Computed values

ordered HgGaS1.5Te0.5 (space group P3m1), at 1 GPa / HISS+SOC / theoretical band gap: 0.00 eV
In2SeBr4 (space group I4/mmm) / B1WC / theoretical band gap: 1.88 eV
3R-WS2 (space group R3m) / DSH / theoretical band gap: 1.60 eV; vs experiment: optical gap = 2.07 eV (3R)
Sr2CuGa3 (space group Pmm2) / HSE06 / theoretical band gap: 0.00 eV
Mo4NbAl (space group P-3m1) / HSEsol / theoretical band gap: 0.00 eV
AgBr (space group P42/mnm) / GGA-PBEsol / theoretical band gap: 0.93 eV; vs experiment: AgBr (Fm-3m): band gap = 2.8 eV (probably from optical gap)
ordered ZnCl1.5Br0.5 (space group Pmm2) / LDA / theoretical band gap: 2.83 eV
Tl2SrBa2AsP3 (space group Cm) / r²SCAN+D3(BJ) (remark: doubtful: so small a gap may close between the k-points) / theoretical band gap: 0.04 eV
GaN (space group Cmc21) / GGA-PBEsol / theoretical band gap: 1.90 eV; vs experiment: GaN (hexagonal, P63mc): band gap = 3.5 eV (0 K)
anti-ThCr2Si2-type BiLa2O2 / HISS / theoretical band gap: 0.00 eV
Ta3In3Al2 (space group P-62m) / LDA / theoretical band gap: 0.00 eV
La2Tl2SSe3 (space group P3m1), on the lattice of Y2Tl2SSe3 / HSE06 / theoretical band gap: 1.83 eV
ordered Sc2P0.5As0.5Bi (space group P2/m), at 1.5 GPa / rVV10 / theoretical band gap: 0.00 eV
V2GeN (space group P63/mmc), on the lattice of Ti2GeN / GGA-PBEsol / theoretical band gap: 0.00 eV; vs experiment: unstrained V2GeN (P63/mmc): band gap = 0 eV (metallic, no gap)
In7As4Sb3 (space group R3m) / GAM / theoretical band gap: 0.00 eV
Au2Nb (space group P6/mmm) / GW (G0W0 from PBE) / theoretical band gap: 0.00 eV
Al2Ru3Ta (space group P4/mmm), constrained to the TaRu3In2 lattice / HSE06 / theoretical band gap: 0.00 eV
Au2Ti (space group I4/mmm), (100) plane strained biaxially by -2.4% / r²SCAN+D3(BJ) / theoretical band gap: 0.00 eV
Cs2HgSnSe4 (space group I-4) / SCAN / theoretical band gap: 1.24 eV
AgScS2 (space group R-3m) / HSE06 / theoretical band gap: 2.45 eV
ordered MgSe0.75Te0.25 (space group Cm) / PBEsol+D3(BJ)-ATM / theoretical band gap: 1.92 eV
ordered Sr0.5Ca1.5Mg3Ga (space group R3m) / MS-PBEl / theoretical band gap: 0.00 eV
FeB-type HfSi, at 7.5 GPa / r²SCAN+SOC / theoretical band gap: 0.00 eV
Pt2TiSe4Te2 (space group P-3m1) / r²SCAN+SOC / theoretical band gap: 0.00 eV
Hf2NaN3 (space group P-3m1) / rSCAN / theoretical band gap: 2.36 eV
CuW2Ta3 (space group P4/mmm) / LDA / theoretical band gap: 0.00 eV
O3-ScNaO2 / GGA-PBEsol / theoretical band gap: 3.99 eV
wurtzite MgTe (space group P63mc), at 2 GPa / GLLB-SC / theoretical band gap: 4.78 eV; vs experiment: MgTe (β, wurtzite, P63mc) at ambient pressure: band gap = 3.49 eV (direct)
Al3NAs2 (space group I-4m2), +1.5% [110] uniaxial strain, lateral dimensions fixed / M06-SX / theoretical band gap: 1.20 eV
SrNd3N (space group Pm-3m) / LDA+U / theoretical band gap: 0.00 eV
ordered In2Se2.5S0.5 (space group Pm), constrained to the Sc4Se5S lattice / AM05 / theoretical band gap: 0.50 eV
BaSr3Br4I4 (space group I4mm) / GGA-PBEsol / theoretical band gap: 3.55 eV